cubic Ba2CaSeO6 in Fm-3m by the RPA on formation and cohesion (on r²SCAN's orbitals) → RPA cohesive energy 4.66 eV atom⁻¹, formation energy E_f at the RPA level -2.44 eV atom⁻¹
Mn3Co3Ga2 in Pmmm by r²SCAN+DMFT at 600 K with a fixed double counting → magnetic-ion character at the poorer band edge in DMFT, set to 0 if gapless or if a wide band determines the gap 0.00 %, site-averaged persistent magnetic moment μ_Mn in DMFT 3.11 μ_B
tetragonal Al2BiAs in I-42d by r²SCAN+rVV10 → shear modulus 34 GPa, modulus of elasticity in tension 86 GPa
orthorhombic KSbTeO6 in Imma by r²SCAN → incompressibility 125 GPa
monoclinic Sr2NiWO6 in P21/c by r²SCAN → mass per unit volume 6.99 g/cc, formation energy with respect to competing phases -35 meV atom⁻¹ [measured: Sr2NiWO6 (tetragonal double perovskite, I4/m): density = 6.97 g/cm³ (powder, nanostructure, 292 K, X-ray density, nanocrystalline, 49 nm crystallites, XRD Rietveld refinement)]
tetragonal Mn2AlSi in I4/mmm by r²SCAN → E_AFM − EFM at the same geometry -74.9 meV per magnetic atom, Δ(E_↑↓ − E_↑↑) per 1% increase in cell volume -8.86 meV per magnetic atom, ratio of magnetic moment magnitudes, parallel to antiparallel spin order 0.86
monoclinic CsSi2O4(OH) in C2/m by HSE06 → theoretical bandgap energy 6.29 eV
GeS in Cmcm by r²SCAN+rVV10 → theoretical bandgap energy 0.51 eV [measured: GeS (B16, Pnma): band gap = 1.77 eV]
NaSbTe2 in R-3m by r²SCAN → shear modulus 19 GPa, modulus of elasticity in tension 47 GPa
tetragonal Sr2GaNbO6 in I4/m by r²SCAN → theoretical V(dE_g/dV) -3.36 eV, pressure coefficient of the energy gap (dE_g/dp) 19.0 meV per GPa, theoretical volume deformation potential of the minimum direct band gap -3.36 eV
orthorhombic TaVGa in Cmcm by r²SCAN → Ta d partial DOS at the Fermi level 0.738 per eV per Ta atom
antifluorite Na2Se(331) in Fm-3m by r²SCAN+rVV10 → surface energy γ 0.42 J m⁻²
high-pressure Ama2 LiBH4 by r²SCAN → H2 removal energy averaged over the entire H2 content 0.88 eV per molecule, theoretical gravimetric H2 release capacity 18.51 %
monoclinic Ti2V3C4(001) in C2/m by r²SCAN → E_vac − EF 3.07 eV
C14 TiZn2 in P63/mmc, transition: Curie by r²SCAN linear response, Monte Carlo → Curie point from linear-response theory 386 K
orthorhombic NbCoB2 in Pnma, non-spin-polarized by r²SCAN → volume 9.5 Å^3/atom [measured: NbCoB2 (Pnma): volume = 9.72 Å³/atom (diffraction)]